{"formula": "copper metavanadate", "sg": "P-1", "case": "uniaxially strained by +1% along [001], zero transverse strain", "xc": "SCAN+rVV10", "maximum local spin moment [Bohr magnetons]": 0.685, "measured": "unstrained CuV2O6 (triclinic, P-1): ordered moment = 0.7 μB (for Cu, 0 K, powder neutron diffraction with NMR extrapolation)"}
{"formula": "RuLaBa2O6", "sg": "P-1", "case": "+0.5% (100) biaxial strain", "xc": "DFT (PBEsol)", "remark": "not the ground state", "maximum local spin moment [Bohr magnetons]": 1.668, "E_strain [meV per atom]": 0.391, "average in-plane stress (σxx + σyy)/2 (tensile > 0) [GPa]": 0.821, "measured": "unstrained RuLaBa2O6 (P-1): ordered moment = 1.96 μB (powder, for Ru, neutron diffraction)"}
{"formula": "VSeBr", "sg": "P21/m", "xc": "SOGGA11-X", "maximum local spin moment [Bohr magnetons]": 2.184}
{"formula": "MnO", "sg": "Cmc21", "xc": "LDA+U", "maximum local spin moment [Bohr magnetons]": 4.455, "measured": "MnO (Fm-3m): ordered moment = 5 μB (for Mn, neutron diffraction)"}
{"formula": "PtCoF6", "sg": "R-3", "case": "+1.6% (10-10) biaxial strain", "xc": "DFT (PBEsol)", "maximum local spin moment [Bohr magnetons]": 2.589, "E_strain [meV per atom]": 1.673, "average in-plane stress (σxx + σyy)/2 (tensile > 0) [GPa]": 1.351}
{"formula": "KErTe2", "sg": "R-3m", "xc": "r2SCAN meta-GGA", "remark": "doubtful: the cell isn't fully relaxed", "maximum local spin moment [Bohr magnetons]": 2.876}
{"formula": "ilmenite nickel titanate", "sg": "R-3", "case": "uniaxial [1-100] strain of +4.5%", "xc": "r2SCAN meta-GGA", "remark": "not the ground state", "maximum local spin moment [Bohr magnetons]": 1.658, "E_strain [meV per atom]": 14.78, "σ (uniaxial, tension positive) [GPa]": 10.52, "measured": "unstrained NiTiO3 (R-3): ordered moment = 2.3 μB (for Ni, neutron diffraction)"}
{"formula": "FeAuF6", "sg": "R-3", "case": "-1.6% biaxial strain in the (10-10) plane", "xc": "r2SCAN meta-GGA", "maximum local spin moment [Bohr magnetons]": 3.995, "E_strain [meV per atom]": 1.348, "average in-plane stress (σxx + σyy)/2 (tensile > 0) [GPa]": -0.967}
{"formula": "Fe2TlNaO4", "sg": "C2", "xc": "DFT (PBEsol)", "maximum local spin moment [Bohr magnetons]": 3.032}
{"formula": "CuSrLiF6", "sg": "P312", "case": "uniaxially strained by +2.25% along [1-100], zero transverse strain", "xc": "HSE06 hybrid DFT", "maximum local spin moment [Bohr magnetons]": 1.312, "E_strain [meV per atom]": 1.943, "σ (uniaxial, tension positive) [GPa]": 2.038}
{"formula": "V2S5", "sg": "C2/c", "xc": "r2SCAN meta-GGA", "maximum local spin moment [Bohr magnetons]": 1.818}
{"formula": "MnAlF5", "sg": "Immm", "case": "+2.4% biaxial strain in the (100) plane", "xc": "DFT (PBEsol)", "maximum local spin moment [Bohr magnetons]": 4.336, "E_strain [meV per atom]": 9.558, "average in-plane stress (σxx + σyy)/2 (tensile > 0) [GPa]": 4.992, "measured": "unstrained MnAlF5 (phase not stated): ordered moment = 4.05 μB (for Mn, 1.2 K)"}